Computed values

Q: What does LC-ωPBE give for CsO3V (space group Pbcm, No. 57) (on the r2SCAN structure)?
A: The calculated band-gap energy is 10.32 eV.
Experiment gives it an optical gap of 3.4 eV (approximate absorption edge).

Q: What does G0W0 from r2SCAN give for diamond-cubic Ge (on the r2SCAN structure)?
A: The calculated band-gap energy is 0.90 eV.

Task: estimate the G0W0 from HSE06 with spin-orbit coupling result for rock-salt MnO (space group Fm-3m, No. 225) (on the r2SCAN+U structure).
Answer: calculated band-gap energy 3.67 eV
As measured, MnO (Fm-3m) has a band gap of 3.9 eV.

Q: What does RPBE give for Bi2I4O13 (space group P2_12_12_1, No. 19) (remark: it relaxed far from the starting structure)?
A: The calculated band-gap energy is 3.17 eV.

Task: estimate the PBE0 result for Rb2Cu2TiS4 (space group P42/mcm) (on the r2SCAN structure).
Answer: calculated band-gap energy 3.34 eV
When Rb2Cu2TiS4 (P42/mcm) is measured, the band gap is 2.19 eV (optical absorption).

Q: What does HSE06 give for AgI2O8V (space group Pccn, No. 56) (on the r2SCAN structure)?
A: The calculated band-gap energy is 2.72 eV.

Q: What does an optimally tuned hybrid with spin-orbit coupling give for wurtzite CdS (space group P6_3mc, No. 186) (on the r2SCAN+rVV10 structure)?
A: The calculated band-gap energy is 2.73 eV.
Measurements on CdS (P63mc) find a band gap of 2.4 eV (295 K).

Task: estimate the PBE result for LiSrAl3N4 (space group P-1).
Answer: calculated band-gap energy 2.92 eV
In the lab, LiSrAl3N4 (P-1) shows an optical gap of 4.7 eV.

Q: What does HSE06 give for TbPO4 (space group I41/amd) (remark: 4f levels left out)?
A: The calculated band-gap energy is 7.87 eV.

Task: estimate the PBE0 result for O6RbScSe2 (space group P6_3mc, No. 186) (on the r2SCAN structure).
Answer: calculated band-gap energy 6.69 eV
In the lab, it shows an optical gap of 4.9 eV (298 K, UV-vis diffuse reflectance).

Q: What does r2SCAN give for CdCl2-type I2Ni?
A: The calculated band-gap energy is 1.19 eV.
As measured, it has a band gap of 1.58 eV (7 K, photocurrent spectroscopy).

Q: What does B3LYP give for GeIn2Li2Se6 (space group Cc, No. 9) (on the r2SCAN+rVV10 structure)?
A: The calculated band-gap energy is 2.52 eV.
In the lab, GeIn2Li2Se6 (Cc) shows a band gap of 2.3 eV.

Task: estimate the HSEsol result for Co2Na7O6 (space group C2/c, No. 15).
Answer: calculated band-gap energy 1.76 eV

Task: estimate the r2SCAN0 result for hexagonal P4O10 (space group R3c).
Answer: calculated band-gap energy 9.22 eV
Experimentally, P4O10 (amorphous) has an optical gap of 8.6 eV (UV absorption edge).

Q: What does PBEsol give for MgO (space group Fm-3m)?
A: The calculated band-gap energy is 4.62 eV.
As measured, it has a band gap of 7.7 eV (rock salt).

Q: What does HSE06+D3 give for Ba2TbNbO6 (space group I4/m) (remark: 4f levels left out)?
A: The calculated band-gap energy is 4.72 eV.

Q: What does OFR2 give for hexagonal Na3Sb?
A: The calculated band-gap energy is 0.79 eV.
As measured, it has a band gap of 1.1 eV (hexagonal, n-type photocathode).

Task: estimate the evGW0 result for KH3Se2O6 (space group Pbcn) (on the r2SCAN+rVV10 structure).
Answer: calculated band-gap energy 7.97 eV
In the lab, KH3Se2O6 (Pbcn) shows an optical gap of 4.9 eV (single crystal, 298 K, approximate value, optical absorption edge).

Q: What does HSE06+D3 give for I4SeTl6 (space group P4/mnc, No. 128)?
A: The calculated band-gap energy is 1.78 eV.
When it is measured, the band gap is 1.86 eV (tetragonal, direct).

Task: estimate the HSE06, corrected for spin-orbit coupling result for Ba3MgO9Sb2 (space group P6_3/mmc, No. 194).
Answer: calculated band-gap energy 4.94 eV

Task: estimate the HSE06 result for chalcopyrite As2CdGe.
Answer: calculated band-gap energy 0.46 eV
Experiment gives As2CdGe (I-42d) a band gap of 0.57 eV.

Q: What does r2SCAN0 give for Ruddlesden-Popper O4Sr2Ti (on the r2SCAN structure)?
A: The calculated band-gap energy is 4.57 eV.
When it is measured, the band gap is 3.52 eV (powder, 295 K, diffuse reflectance).

Q: What does PBE0 give for B6Eu (space group Pm-3m, No. 221)?
A: The calculated band-gap energy is 0.00 eV.

Task: estimate the r2SCAN result for brucite (H2MgO2).
Answer: calculated band-gap energy 5.18 eV